Computed values

## Heusler HoPd2Pb
DFT (r2SCAN) results
cell volume per atom: 19.8 Å³/atom

## monoclinic RbNbOCl4 (space group #5)
HSE06+D3 results
cell volume per atom: 24.2 Å³/atom

## CaRuB4 (space group Cmmm)
DFT (r2SCAN) results
cell volume per atom: 10.1 Å³/atom

## hexagonal TaSb (space group #187)
DFT (r2SCAN) results
cell volume per atom: 21.0 Å³/atom

## orthorhombic Sr2SnSe3 (space group #44)
r2SCAN+rVV10 results
cell volume per atom: 29.6 Å³/atom

## monoclinic NaSc(SO4)2 (space group #12)
DFT (r2SCAN) results
cell volume per atom: 13.1 Å³/atom

## tetragonal LaY (space group #123)
DFT (r2SCAN) results
cell volume per atom: 35.3 Å³/atom

## tetragonal BaIn2Br4 (space group #122)
r2SCAN+rVV10 results
cell volume per atom: 33.1 Å³/atom

## rhombohedral ZnScGaO4 (space group #160)
r2SCAN+rVV10 results
cell volume per atom: 11.2 Å³/atom

## ZnNi(CN)4 (space group I-4m2)
DFT (PBE) results
cell volume per atom: 23.6 Å³/atom

## rhombohedral Y2CBr2 (space group #166)
r2SCAN+rVV10 results
cell volume per atom: 23.6 Å³/atom

## tetragonal RaB2S4 (space group #97)
DFT (r2SCAN) results
cell volume per atom: 22.7 Å³/atom

## TlNdSe2 (space group R-3m)
r2SCAN+rVV10 results
cell volume per atom: 30.4 Å³/atom

## hexagonal PrPt4B (space group #191)
r2SCAN+rVV10 results
cell volume per atom: 16.4 Å³/atom

## tetragonal Zn5Sb2Br4 (space group #82)
r2SCAN+rVV10 results
cell volume per atom: 27.9 Å³/atom

## CaLuC4 (space group C2/m)
DFT (r2SCAN) results
cell volume per atom: 14.0 Å³/atom

## tetragonal ZrNiH4 (space group #88)
r2SCAN+rVV10 results
cell volume per atom: 7.8 Å³/atom

## trigonal Ba4N2HCl (space group #164)
r2SCAN+rVV10 results
cell volume per atom: 24.5 Å³/atom

## nadorite (PbSbO2Cl)
r2SCAN+rVV10 results
cell volume per atom: 18.6 Å³/atom
measured: volume = 18.69 Å³/atom (diffraction)

## hexagonal Mg6HfAlB4 (space group #187)
DFT (r2SCAN) results
cell volume per atom: 15.5 Å³/atom

## beta-SrCN2 (space group R-3m)
DFT (PBEsol) results
cell volume per atom: 16.9 Å³/atom
measured: volume = 17.12 Å³/atom (293 K, diffraction)

## trigonal Ga2MoO6 (space group #150)
r2SCAN+U results
cell volume per atom: 10.2 Å³/atom

## Yb2RhH6 (space group Fm-3m)
DFT (r2SCAN) results
cell volume per atom: 10.0 Å³/atom

## monoclinic Sr13Sn5Te18 (space group #8)
r2SCAN+rVV10 results
cell volume per atom: 36.0 Å³/atom